C52H62Si2 (P-1) (at 1.5 GPa) was studied in non-SCC DFTB+LJ (tight binding), where its computed band gap equals 0.70 eV.
Within PET-OMAD-S (machine-learned potential), MgSn2O3 (P3m1) is found to have a volume of 19.1 Å³/atom.
BTe3O3F15 (P63/m) (-3% biaxial strain in the (0001) plane) was studied in HSE06+D3, where its volume equals 14.1 Å³/atom. Experiment gives unstrained BTe3O3F15 (P63/m) a volume of 15.40 Å³/atom (diffraction).
Within DFT (r2SCAN), Bi2 Lu3 P1 (P-3m1) (on the lattice of Y3PBi2) is found to have a mean distance to the nearest neighbour of 3.010 Å and a mean distance from the Lu site to its 6 nearest neighbours of 3.054 Å.
Within MS2, Mg4 Pd1 Zn2 (R-3m) is found to have a density of states within about 0.2 eV of the Fermi level of 0.305 states/eV per atom.
Hf2 V1 (C2/m) was studied in PET-OMat-S (machine-learned potential) (remark: doubtful: the cell is unstable against strain in DFT), where its shear modulus (Hill average) equals 21.26 GPa, its Young's modulus (Hill average) equals 59.72 GPa, its Poisson's ratio (Hill average) equals 0.405, its longitudinal speed of sound in a polycrystal equals 3.379 km/s, its transverse speed of sound in a polycrystal equals 1.352 km/s and its elastic Debye temperature equals 169.6 K.
Within MS2, Cd1 Li2 S2 Se2 Si1 (Pm) (remark: doubtful: it includes the strain energy of another functional's geometry) is found to have a formation energy of -0.95 eV/atom.
Within DFT (PBEsol), Co1 F6 In1 (R-3) (remark: doubtful: the average over energy may be far from the value at the Fermi level itself, and can even change the other way) is found to have a density of states within about 0.2 eV of the Fermi level of 0.780 states/eV per atom.
S6 Sn1 Zr2 (P-3m1) (-1.2% biaxial strain in the (0001) plane) was studied in rev-vdW-DF2, where its electron effective mass equals 0.50 m_e.
Mg1 O6 Sc2 Sn1 (R3) was studied in SevenNet-l3i5 (machine-learned potential), where its volume equals 11.8 Å³/atom.
Al2 Ba1 Ga2 O7 (P6_3/m) (at 4.5 GPa) was studied in r2SCAN+rVV10+SOC, where its hole mass (harmonic mean over directions) equals 2.180 m_e.
Sc4 Se3 Si1 (Cmmm) was studied in DFT (r2SCAN), where its elastic Debye temperature equals 420.3 K.
SiC (Imm2) was studied in rev-vdW-DF2, where its volume equals 13.5 Å³/atom. When SiC (27-layer polytype, R3m) is measured, the volume is 10.34 Å³/atom (diffraction).
C1 Cl1 N1 (R3m) was studied in HSE06+D3, where its bulk modulus equals 8 GPa.
Mg1 N2 Ti1 (I-42d) was studied in DFT (PBEsol) (remark: doubtful), where its hole mass (harmonic mean over directions) equals 2.116 m_e.
Within DFT (PBEsol), BeHg2Zn2S5 (C2221) is found to have a formation energy of -0.58 eV/atom.
Within MACE-MPA-0 (machine-learned potential), Cs2 La1 O6 Ru1 (Fm-3m) is found to have a bulk modulus of 90 GPa.
Within DFT (LDA), Co1 Ga1 Ni2 (P4/mmm) is found to have a density of states within about 0.2 eV of the Fermi level of 1.026 states/eV per atom, a mean Fermi velocity of 2.164 10⁵ m/s, a spin polarisation near the Fermi level of -71.65 % and a largest spin moment on one atom of 1.228 μB.
Within MACE-MPA-0 (machine-learned potential), Cd7ZnSeTe7 (R3m) is found to have a formation energy of -0.50 eV/atom.
Mg2Mn2S3Se (Cm) (+3% uniaxial strain along [001]) was studied in hybrid DFT (HSE06), where its longest distance from Mn to its first shell of neighbours equals 2.539 Å and its mean transverse strain equals -0.969 %.
Within DFT (r2SCAN), Sr2In2Se5 (Ima2) is found to have a hole mass (harmonic mean over directions) of 0.427 m_e.
Within hybrid DFT (HSE06), Br5 Cl1 Ge1 Rb2 (I4mm) (remark: doubtful) is found to have a hole mass (harmonic mean over directions) of 1.216 m_e.
Within MACE-MPA-0 (machine-learned potential), Hf5CN4 (R-3m) is found to have a formation energy of -1.68 eV/atom.
Within DFT (r2SCAN), As1 Ba4 Br2 Sb1 (I-4m2) is found to have an elastic Debye temperature of 176.8 K.